First-principles data

[MACE-MPA-0 (machine-learned potential)] cubic VFeSb (1 1 0), slab thickness = 4.1 Å: surface energy σ = 1.4 J m-2
[GGA-PBEsol] ordered Ta0.25Nb0.75C (#187), neutral Ta-site vacancy, 32-atom host supercell: mean radial shift ⟨Δr⟩ of the defect's first neighbours (negative if inward) = 0.048 Å, largest atomic shift in the host crystal = 0.101 Å
[GGA-PBEsol] SrF2, (111) film, around 10 Å in thickness: conduction band minimum below the vacuum level = 1.3 eV
[HSE06@PBE] Cd3SSe2 (Cm): calculated band-gap energy = 1.6 eV
[r²SCAN] CuAl2-type Ta2Ni (I4/mcm), (101) surface, 3.8 Å film: average DOS within approximately ±0.2 eV of the Fermi level = 1.188 states/eV per atom
[GGA-PBE] NiSb2 (Pnnm): mean atomic volume = 22 Å³ per atom [observed: volume 19.00 Å³/atom (diffraction)]
[GGA-PBE] ordered GeS0.5Te0.5 (#6), with +0.8% equibiaxial strain parallel to (001) in the ordered crystal's frame: unit-cell parameter a = 4.384 Å, unit-cell parameter b = 4.039 Å, c = 6.051 Å
[GGA-PBE] Pt (0 0 1), slab thickness = 13.9 Å: work function = 5.7 eV [observed: Pt (fcc, Fm-3m): work function 5.6 eV]
[r²SCAN+rVV10] WMoO6 (Pm), sheet, 1 layer (remark: doubtful: it includes the strain energy of another functional's geometry): formation energy per atom = -2.1 eV/atom
[r²SCAN] PtNiSi2 (#6): average DOS within approximately ±0.4 eV of the Fermi level = 0.262 states/eV per atom
[PBE+D3(BJ)] HfZr2S6 (C2/m), sheet, 2 layers: cleavage energy = 0.4 J m-2
[GGA-PBE] MnP-type NiSi (Pnma): unit-cell parameter a = 5.186 Å, unit-cell parameter b = 3.356 Å, c = 5.619 Å [observed: a = 5.178, b = 3.331 Å (orthorhombic Pnma, Pnma setting, powder XRD, on the paper's own axes)]
[PET-OMat-S (machine-learned potential)] MgIn2TiN4 (P-6m2) (remark: without LO-TO splitting): highest phonon wavenumber at q = 0 (without LO–TO splitting) = 557 cm⁻¹
[SCAN] Nb2CSn MAX phase, neutral Nb-site vacancy, 32 atoms per supercell, pure elements as reference (remark: doubtful: it includes the strain energy of another functional's geometry): E_form = 2.6 eV
[GGA-PBE] In3Al3P3Sb2As (10-10) (#157), slab thickness = 18.9 Å: ⟨dNN⟩ = 2.519 Å, distance between the top and bottom atomic planes of the slab = 18.14 Å, shortest interatomic distance = 2.350 Å
[r²SCAN] ordered Sn0.5Si0.5C (#115): formation energy referenced to the F-43m phases of SiC and SnC = 116.3 meV atom⁻¹
[GGA-PBEsol] CoSe (#164): average DOS within approximately ±0.4 eV of the Fermi level = 0.923 states/eV per atom
[LDA] PtNiGe (#59), substitutional Cu on the Ni site, x_Cu = 12.5%: average DOS within approximately ±0.4 eV of the Fermi level = 0.455 states/eV per atom
[GGA-PBEsol] GeSiO4 (Pmmm): calculated band-gap energy = 2.6 eV
[LDA] Si5C2Ge3 (Imm2) (remark: doubtful: it includes the strain energy of another functional's geometry): formation energy per atom = 0.2 eV/atom
[vdW-DF-cx] 2H-WTe2, sheet, 2-layer slab: cleavage energy = 0.4 J m-2
[GGA-PBEsol] Cd2SeSO8 (Pm), In substituting for Cd (site 2 of 2), 1 in 4 (remark: doubtful: it includes the strain energy of another functional's geometry): substitution energy = 0.5 eV
[PBE+D3] ordered Zn0.5Cd0.5Te (#115): formation energy referenced to the F-43m phases of CdTe and ZnTe = 9.676 meV atom⁻¹
[PBE+D3(BJ)] SeS (#123): calculated band-gap energy = 0.0 eV